Calculated properties

When B1 sodium hydride (under uniaxial strain of +1.2% in the [001] direction) is calculated with DFT (PBEsol) (remark: without LO-TO splitting), the ω$_{max}$(Γ) is 537 cm^-1. Measurements on unstrained NaH (Fm-3m) find a highest zone-centre phonon of 500.3 cm⁻¹ (powder, zone-centre TO phonon). We ran PBE+D3 on Hg$_{5}$S$_{3}$SeTe [R3m, no. 160] ((0001) biaxial strain, ε$_{∥}$ = -4.5%, ε$_{⊥}$ = 0) and found that its calculated band-gap energy is 0.00 eV. We ran r2SCAN meta-GGA on Ba$_{2}$PbHf$_{3}$O$_{9}$ [P4/mmm, no. 123] (at a pressure of 5 GPa) and found that its calculated band-gap energy is 4.11 eV. When HfZr2N3 [Cm] (+2.4% uniaxial strain along [001]) is calculated with optB86b-vdW, the calculated band-gap energy is 0.00 eV. When CuIn$_{2}$SnO$_{6}$ [P$\bar{6}$m2, no. 187] (biaxially strained by -0.5% in the (0001) plane) is calculated with r2SCAN meta-GGA, the a-axis lattice constant is 3.519 angstrom, the unit-cell edge length c is 11.65 angstrom, the crystallographic density D$_{x}$ is 6.751 g/cm³, the average nearest-neighbor distance ⟨d$_{NN}$⟩ is 2.014 angstrom, the minimum first-shell coordination distance d$_{min}$ of O is 1.930 angstrom and the distance from O to its farthest first-shell neighbor is 2.032 angstrom. When WGeSi [I4mm] (+1% biaxial strain in the (001) plane) is calculated with DFT (PBE), the DOS near E$_{F}$ (about ±0.2 eV) is 0.166 states/eV per atom, the Fermi velocity averaged over the Fermi surface is 4.706 10⁵ m/s, the strain energy is 3.866 meV per atom and the mean in-plane stress (negative in compression) is 4.309 GPa. We ran SevenNet-l3i5 (machine-learned potential) on Li$_{2}$TaNbO$_{6}$ [P4/m, no. 83] and found that its lowest zone-centre optic mode frequency (negative when imaginary) is -207.7 cm^-1. We ran DFT-LDA on C15 CaPd2 [Fd-3m] and found that its DOS near E$_{F}$ (about ±0.2 eV) is 0.577 states/eV per atom. When BaCaTi$_{2}$O$_{6}$ [Amm2, no. 38] (in the BaSrTi$_{2}$O$_{6}$ lattice) is calculated with B3LYP, the calculated minimum direct band gap is 3.894 eV. We ran PW91+SOC on Cd2SSe [P4/mmm] (started as Pmm2) (remark: doubtful) and found that its DOS near E$_{F}$ (about ±0.2 eV) is 0.104 states/eV per atom. When a 2D sheet of In3TeSeS is calculated with rSCAN, the EA is 4.27 eV. When Zr$_{3}$TiN$_{4}$ [Imma, no. 74] is calculated with WC, the calculated band-gap energy is 0.00 eV.